Mn3N2 (I4/mmm), +2% biaxial strain in the (001) plane / r²SCAN (remark: not the ground state) / DOS near EF (about ±0.2 eV): 0.512 states/eV per atom / spin polarisation near the Fermi level: 6.94 % / largest local spin magnetic moment μ_spin: 3.144 μB [experiment: unstrained Mn3N2 (I4/mmm): ordered moment = 3.4 μB (for Mn, 11 K, neutron powder diffraction)]
Co3PtCu4 (No. 10), +1.6% biaxial strain parallel to (001), zero out-of-plane strain / r²SCAN / DOS near EF (about ±0.2 eV): 0.593 states/eV per atom / spin polarisation near the Fermi level: -53.52 % / largest local spin magnetic moment μ_spin: 1.996 μB / strain-induced change in total energy: 6.439 meV per atom / average in-plane normal stress (+ tensile, − compressive): 5.510 GPa
Nb2ReS6 (No. 8) / vdW-DF-C09 / DOS near EF (about ±0.2 eV): 0.417 states/eV per atom
V3Mo2Cr4 (No. 164), at 15 GPa / r²SCAN / DOS near EF (about ±0.2 eV): 0.512 states/eV per atom
Fe6GaTl (No. 123) / r²SCAN / DOS near EF (about ±0.2 eV): 0.542 states/eV per atom / spin polarisation near the Fermi level: -35.81 % / largest local spin magnetic moment μ_spin: 2.727 μB / orbital magnetic moment μL of the most magnetic species: 0.061 μB
VO2 (vanadium(IV) oxide) (No. 225), with the lattice vectors of WO2 / r²SCAN+SOC / DOS near EF (about ±0.2 eV): 0.796 states/eV per atom / largest local spin magnetic moment μ_spin: 1.270 μB / largest magnitude of the atomic orbital moment μL: 0.025 μB
La3Ni4Ga2 (No. 12), -0.8% (100) biaxial strain / r²SCAN / DOS near EF (about ±0.2 eV): 0.762 states/eV per atom / strain-induced change in total energy: 0.750 meV per atom / average in-plane normal stress (+ tensile, − compressive): -0.618 GPa
NbMoCo4 (No. 216), with the lattice vectors of MnNbCo4 / vdW-DF2 / DOS near EF (about ±0.2 eV): 2.044 states/eV per atom